crystal & symmetry & case & theory & remark & formation enthalpy [eV per atom] & lab value \\
\hline
trigonal MgHgZn₂S₄ & P3m1 & - & DFT (PBEsol) & - & -0.77 & - \\
α-quartz SiO2 & P3221 & - & DFT (PBEsol) & - & -2.88 & formation enthalpy -910.94 kJ/mol (alpha quartz) \\
hexagonal HfN & P6₃/mmc & - & PET-MAD-S 1.6 (machine-learned potential) & - & -1.90 & HfN (Fm-3m): formation enthalpy -373.6 kJ/mol, or -1.936 eV/atom (298 K, Kubaschewski thermochemical tables) \\
tetragonal MnNiAl₂ & P4/mmm & - & r2SCAN meta-GGA & doubtful & -0.50 & - \\
orthorhombic Li₂TiO₃ & Immm & - & r2SCAN meta-GGA & doubtful: it includes the strain energy of another functional's geometry & -2.82 & Li2TiO3 (C2/c): formation enthalpy -1670.7 kJ/mol, or -2.8859 eV/atom (298.15 K) \\
monoclinic W₆Mo & C2/m & - & PET-MAD-S 1.6 (machine-learned potential) & - & 0.00 & - \\
Hf2CN & P-3m1 & - & PET-OMAD-S (machine-learned potential) & - & -1.35 & - \\
tetragonal HfZrN₂ & P4/mmm & - & WC & doubtful: it includes the strain energy of another functional's geometry & -1.91 & - \\
trigonal TiS₂ & P3̄m1 & two-dimensional (2D) nanosheet, 1 layer & DFT-LDA & doubtful: it includes the strain energy of another functional's geometry & -1.41 & - \\
trigonal Al₃P₂As & P3m1 & - & MACE-MPA-0 (machine-learned potential) & - & -0.58 & - \\
Th2SiGe & Pmc21 & - & PET-MAD-S 1.6 (machine-learned potential) & - & -0.78 & - \\
monoclinic Cd₄Mg₄Se₃Te₅ & Pm & - & DFT (PBEsol) & - & -0.69 & - \\